Calculated properties

compound	space group	theory	result	measured
CaMg2	P63/mmc	vdW-DF3-opt2	lattice constant a 6.203 Å; cell length c 9.936 Å	a = 6.23, c = 10.12 Å (hexagonal, phase in as-cast multiphase Mg-Ca-Mn-Zr-Y alloy, XRD)
RbCuZrS3	Cmcm, No. 63	HSE06+D3	lattice constant a 3.702 Å; lattice parameter b 14.238 Å; cell length c 9.679 Å	a = 3.76 Å (single crystal, 293 K, single-crystal X-ray diffraction, on the paper's own axes)
beta-NaFeO2-type LiInS2	-	r²SCAN+D4	lattice constant a 6.907 Å; lattice parameter b 8.056 Å; cell length c 6.496 Å	a = 6.874, b = 8.033, c = 6.462 Å (orthorhombic wurtzite-type (beta-NaFeO2 type), Pna21 setting, X-ray diffraction, on the paper's own axes)
Na2B8O13	P21/c	r²SCAN	lattice constant a 8.380 Å; lattice parameter b 17.788 Å; cell length c 6.502 Å; lattice angle β 97.52 deg	-
K3NaSn3Se8	P4/nbm	r²SCAN	lattice constant a 8.230 Å; cell length c 13.789 Å	-
LiBa4Ta3O12	P6_3mc, No. 186	r²SCAN	lattice constant a 5.798 Å; cell length c 19.141 Å	a = 5.802, c = 19.085 Å (8H perovskite)
LiCu3TiS4	P-43m, No. 215	vdW-DF3-opt2	lattice constant a 5.455 Å	a = 5.506 Å (single crystal, 293 K, single-crystal X-ray diffraction)
monoclinic ZrO2	P21/c	B3LYP	lattice constant a 5.202 Å; lattice parameter b 5.225 Å; cell length c 5.391 Å; lattice angle β 99.53 deg	a = 5.147, b = 5.204, c = 5.313 Å (X-ray powder diffraction, on the paper's own axes)
Rb2CuCl4	Cmce	optB86b-vdW	lattice constant a 15.687 Å; lattice parameter b 7.019 Å; cell length c 7.019 Å	a = 15.54 Å (295 K, neutron powder diffraction, on the paper's own axes)
delafossite CuAlO2	R-3m, No. 166	B3LYP	lattice constant a 2.882 Å; cell length c 17.031 Å	a = 2.86 Å (delafossite, X-ray diffraction)
KBiSe2	R-3m, No. 166	GGA-PBE	lattice constant a 4.316 Å; cell length c 23.266 Å	a = 4.264, c = 23.029 Å (298 K, synchrotron powder diffraction)
D03 Fe3Ga	-	r²SCAN+rVV10	lattice constant a 5.772 Å	a = 5.812 Å